At the DFT-LDA level, CClN [Pmmn] (at 1.5 GPa) shows a computed minimum direct band gap of 5.397 eV.
According to r²SCAN0, In5AlSb6 [Pmm2] has a computed minimum direct band gap of 1.293 eV.
At the hybrid DFT (HSE06) level, AgLuSe2 [P2/m] shows a computed minimum direct band gap of 2.324 eV.
According to WC, Rb3Cl2Br [P-3m1] has a computed minimum direct band gap of 4.471 eV.
At the hybrid DFT (HSE06) level, rock-salt CdS [Fm-3m] (+2% biaxial strain in the (001) plane, other dimensions held) shows a computed minimum direct band gap of 2.265 eV. When unstrained CdS (P63mc) is measured, the band gap is 2.4 eV (295 K).
According to TPSSh, Zn4CdSe5 [R3m] has a computed minimum direct band gap of 1.726 eV. In experiments on Cd0.2Zn0.8Se (alloy, zincblende, F-43m), the band gap is 2.37 eV (film, 300 K, spectroscopic ellipsometry).
At the DD-r²SCANH level, InSiS3 [P-31m] shows a computed minimum direct band gap of 3.378 eV.
At the r²SCAN+D4 level, BiLaCs2S4 [P2/m] shows a computed minimum direct band gap of 2.554 eV.